First-principles data

Within PBEsol, Si₃C (P-4m2) is found to have a density of states within about 0.4 eV of the Fermi level of 0.123 states/eV per atom.
A two-dimensional crystal of Ge₄TeS₃Se₄ was studied in PBEsol, where its density of states within about 0.4 eV of the Fermi level equals 0.298 states/eV per atom.
Within PBE, Rh3Se8 (R-3) is found to have a density of states within about 0.4 eV of the Fermi level of 0.298 states/eV per atom.
SnRuSrBaO₆ (I-4) was studied in PBE, where its density of states within about 0.4 eV of the Fermi level equals 0.344 states/eV per atom, its spin polarisation near the Fermi level equals -80.76 %, its largest spin moment on one atom equals 1.390 μB and its energy of mixing from Sr2RuSnO6 and Ba2RuSnO6 in the I4/m structure equals 9.155 meV/atom.
Within WC, Cu₃AsSe₄ (I-42m) is found to have a density of states within about 0.4 eV of the Fermi level of 0.396 states/eV per atom.
Within RPBE, In substituting for Sn in SrLiSn (P63/mmc) (25% In) is found to have a density of states within about 0.4 eV of the Fermi level of 0.290 states/eV per atom.
In₃Ag₇Au₂ (Amm2) was studied in r2SCAN, where its density of states within about 0.4 eV of the Fermi level equals 0.238 states/eV per atom.
TaVN2 (P3m1) was studied in vdW-DF-cx, where its density of states within about 0.4 eV of the Fermi level equals 0.499 states/eV per atom.
Al₇Cu₂Co₂Ru₄ (Cm) was studied in PBEsol, where its density of states within about 0.4 eV of the Fermi level equals 0.648 states/eV per atom, its spin polarisation near the Fermi level equals -28.03 % and its largest spin moment on one atom equals 1.585 μB.
Within PBEsol, a neutral Ti vacancy (V_Ti) (site 2 of 2) in Ti₃ZrSi₈ (Amm2) (36-atom cell) is found to have a density of states within about 0.4 eV of the Fermi level of 0.263 states/eV per atom.
Within r2SCAN+D3(BJ), Sb replacing Te (Sb_Te) (site 3 of 5) in Mo₂W₂Se₃Te₅ (Pm) (20% Sb) is found to have a density of states within about 0.4 eV of the Fermi level of 0.350 states/eV per atom.
Sn replacing As (Sn_As) (next to 6 Sc) in Sc₃ThAs₄ (Pm-3m) (25% Sn) was studied in r2SCAN+SOC, where its density of states within about 0.4 eV of the Fermi level equals 0.254 states/eV per atom.
Within PBE, GeSi₃C₃Sn (Cm) is found to have a density of states within about 0.4 eV of the Fermi level of 0.117 states/eV per atom.
B2 PdAl (Pm-3m) was studied in vdW-DF-C09, where its density of states within about 0.4 eV of the Fermi level equals 0.302 states/eV per atom.
Within r2SCAN, a neutral C vacancy (V_C) (next to 4 Hf and 2 Nb) in NbHfC₂ (P4/mmm) (32-atom cell) is found to have a density of states within about 0.4 eV of the Fermi level of 0.273 states/eV per atom.
SnMnCu₂S₄ (Fmm2) was studied in PBEsol, where its density of states within about 0.4 eV of the Fermi level equals 0.181 states/eV per atom, its spin polarisation near the Fermi level equals 15.17 % and its largest spin moment on one atom equals 3.895 μB. Experimentally, SnMnCu2S4 (I-42m) has an ordered moment of 4.28 μB (single crystal, for Mn, 2 K, single-crystal neutron diffraction).